When FeGe(OH)6 (tetragonal stottite, P42/n) is measured, the bulk modulus is 78.4 GPa (single crystal, 300 K, high-pressure single-crystal X-ray diffraction). At the PBEsol level, FeGe(OH)6 (P1, no. 1) shows a bulk modulus of 94 GPa.